Computed values

HSE06 gives TlSn2(PO4)3 (R-3c) an electronic permittivity of 2.84, a refractive index of 1.69, a birefringence of 0.040, a reflectance below the gap of 0.065 and an electronic polarisability of 22.8 Å³ per formula unit. HSE06 predicts that BiMgO3 (P21/c) has an electronic permittivity of 5.21, a refractive index of 2.28, a birefringence of 0.160, a reflectance below the gap of 0.153 and an electronic polarisability of 8.92 Å³ per formula unit. HSE06 gives orthorhombic LiGe2N3 (Cmc2_1) an electronic permittivity of 4.61, a refractive index of 2.15, a birefringence of 0.052, a reflectance below the gap of 0.133 and an electronic polarisability of 8.65 Å³ per formula unit. r2SCAN+rVV10 and HSE06 gives orthorhombic Cs2RhOCl5 (Cmcm) an electronic permittivity of 3.30, an ionic permittivity of 2.77, a refractive index of 1.82, a birefringence of 0.064, a reflectance below the gap of 0.084 and an electronic polarisability of 25.4 Å³ per formula unit. r2SCAN and HSE06 predicts that trigonal magnesium ruthenium fluoride MgRuF6 (P-31c) has an electronic permittivity of 2.43, an ionic permittivity of 2.76, a refractive index of 1.56, a birefringence of 0.015, a reflectance below the gap of 0.048 and an electronic polarisability of 7.47 Å³ per formula unit. PBEsol+U gives CuFe5O8 (F-43m) an electronic permittivity of 7.65, an ionic permittivity of 11.0, a refractive index of 2.77, a birefringence of 0.000, a reflectance below the gap of 0.220 and an electronic polarisability of 24.7 Å³ per formula unit. r2SCAN predicts that triclinic silver zinc fluoride AgZnF5 (P-1) has an electronic permittivity of 5.92, an ionic permittivity of 3.80, a refractive index of 2.43, a birefringence of 0.898, a reflectance below the gap of 0.174 and an electronic polarisability of 14.1 Å³ per formula unit. r2SCAN gives tetragonal calcium tin sulfide Ca3SnS4 (P4/mmm) (remark: has imaginary modes) an electronic permittivity of 9.40, a refractive index of 3.07, a birefringence of 0.916, a reflectance below the gap of 0.258, an electronic polarisability of 33.2 Å³ per formula unit and a highest polar longitudinal frequency of 329 cm-1. HSE06 gives post-perovskite calcium stannate an electronic permittivity of 3.75, a refractive index of 1.94, a birefringence of 0.085, a reflectance below the gap of 0.102 and an electronic polarisability of 6.96 Å³ per formula unit. HSE06 predicts that tetragonal rubidium strontium vanadium oxide Rb2SrV4O12 (P4/nbm) has an electronic permittivity of 2.93, a refractive index of 1.71, a birefringence of 0.041, a reflectance below the gap of 0.069 and an electronic polarisability of 31.4 Å³ per formula unit. HSE06 predicts that monoclinic MnB2O4 (C2/c) has an electronic permittivity of 3.19, a refractive index of 1.79, a birefringence of 0.027, a reflectance below the gap of 0.080 and an electronic polarisability of 5.95 Å³ per formula unit. r2SCAN+U and HSE06 gives monoclinic Ba2FeTeO6 (C2/m) (remark: has imaginary modes) an electronic permittivity of 3.93, a refractive index of 1.98, a birefringence of 0.025, a reflectance below the gap of 0.109, an electronic polarisability of 16.9 Å³ per formula unit and a highest polar longitudinal frequency of 740 cm-1. r2SCAN predicts that CaNb2O6 (C2/m) has an electronic permittivity of 3.96, an ionic permittivity of 11.1, a refractive index of 1.99, a birefringence of 0.194, a reflectance below the gap of 0.110 and an electronic polarisability of 14.7 Å³ per formula unit. When CaNb2O6 (fersmite, Pbcn) is measured, the refractive index is 2.19 (at 589 nm, greatest principal value, natural mineral, about 6 wt% rare-earth oxides and 2 wt% TiO2). r2SCAN predicts that painite (CaAl9ZrO15(BO3)) has an electronic permittivity of 3.25, an ionic permittivity of 9.22, a refractive index of 1.80, a birefringence of 0.040, a reflectance below the gap of 0.082 and an electronic polarisability of 28.5 Å³ per formula unit. In the lab, it shows a refractive index of 1.816 (painite, at 589 nm, in the basal plane) and a size of the birefringence of 0.029 (painite, single crystal, at 589 nm). HSE06 predicts that orthorhombic Li3SbS3 (lithium thioantimonite) (Pna2_1) has an electronic permittivity of 4.94, a refractive index of 2.22, a birefringence of 0.194, a reflectance below the gap of 0.144 and an electronic polarisability of 18.7 Å³ per formula unit. r2SCAN+U+rVV10 and HSE06 gives hexagonal RbCoCl3 (rubidium cobalt trichloride) (P6_3/mmc) an electronic permittivity of 2.94, an ionic permittivity of 4.68, a refractive index of 1.72, a birefringence of 0.073, a reflectance below the gap of 0.069 and an electronic polarisability of 11.6 Å³ per formula unit. Measurements on it find a refractive index of 1.668 (at 589 nm, in the basal plane, grain immersion in white light).